We ran DFT (LDA) on NaCl (ε_biax = +2.25% in the (110) plane) (remark: without LO-TO splitting) and found that its ω_max(Γ) is 193 cm⁻¹. Experimentally, NaCl (Fm-3m) has a highest zone-centre phonon of 164 cm⁻¹ (film, far-infrared transmission). When CdZn₅S₅Se (P3m1, #156) is calculated with DFT-PBEsol (remark: without LO-TO splitting), the ω_max(Γ) is 341 cm⁻¹. We ran DFT-PBEsol on Y₄PtNi₃ (I4/mmm, #139) (remark: without LO-TO splitting) and found that its ω_max(Γ) is 202 cm⁻¹. We ran PET-MAD-S 1.6 (machine-learned potential) on Ba₂SeH₂ (I4/mmm, #139) (remark: without LO-TO splitting) and found that its ω_max(Γ) is 858 cm⁻¹.